Calculated properties

At the DFT-LDA level, SnSi3O8 (space group C2) (at 9 GPa) shows a calculated Eg (direct) of 3.176 eV.
According to SevenNet-l3i5 (machine-learned potential), InAl5N2As4 (space group Pmm2) (remark: doubtful: it relaxed to a cell whose proportions differ from the given one's by over 8%) has a θD from the mean sound velocity of 323.6 K.
At the DFT (PBE) level, Li4Au3Cu3Ge2 (space group Cm) (biaxially strained by +2.4% in the (010) plane) shows an electronic DOS in a window of about ±0.4 eV centered on the Fermi energy of 0.315 states/eV per atom and an average in-plane stress (σxx + σyy)/2 (tensile > 0) of 2.678 GPa.
At the DFT (PBEsol) level, GeC3O8 (space group C2) shows a V/N of 9 Å³ per atom.
According to DFT (PBE), barium zirconium oxide (space group Pm-3m) (lattice fixed to that of BaMoO3) has a mean nearest-neighbor separation of 2.205 Å and a mean distance d_avg of the 6 nearest atoms from the Zr site of 2.036 Å.
At the rigid-ion Morse (force field) level, dimagnesium silicate (space group Fd-3m) (shear strain of +1.8% between the [001] and [110] directions) shows a strain energy per atom of 1.051 meV per atom and a shear stress σs of 1.931 GPa.
According to MACE-MPA-0 (machine-learned potential), La3Mg (space group Pm-3m) has a K0 of 24 GPa.
At the DFT (PBEsol) level, Sn2HfTiO6 (space group Amm2) ([001] axis strained uniaxially by -2.4%) shows an average electron effective mass of 0.95 m₀.
According to LAK, InGaAlP3 (space group P3m1) has a V/N of 23 Å³ per atom.
At the PBE+D3(BJ) level, ordered WS1.75Te0.25 (space group P3m1) ([11-20] axis strained uniaxially by -3%) shows an average lateral strain of 0.467 %.
According to DFT (PBE), CoAgRu2 (space group P6/mmm) has a total magnetic moment per atom of 1.2 μB per atom.
Experimentally, Gd2O2S (P-3m1) has a volume of 17.12 Å³/atom (diffraction). At the DFT (PBE) level, hexagonal gadolinium oxysulphide (space group P-3m1) shows a V/N of 17 Å³ per atom.
According to DFT (PBE), WNb2C3 (space group P-3m1) has an electronic DOS in a window of about ±0.2 eV centered on the Fermi energy of 0.413 states/eV per atom.
According to rSCAN, NbHf3O8 (space group P2/m) has a calculated Eg of 0.0 eV.
At the DFT (PBEsol) level, Fe2CoNiB4 (space group Pm) (biaxially strained by -0.5% in the (100) plane) shows a longest center-to-vertex distance in the Co coordination polyhedron of 2.136 Å and a strain component in the direction normal to (100) of 0.439 %.
According to DFT (PBEsol), Ti3NiSi4 (space group Pm) has a theoretical density of 4.750 g/cm3, a mean nearest-neighbor separation of 2.427 Å, an a of 4.941 Å, a b lattice parameter of 3.867 Å, a cell parameter along the c axis of 5.909 Å and an angle β between the conventional lattice vectors a and c of 103.0 °.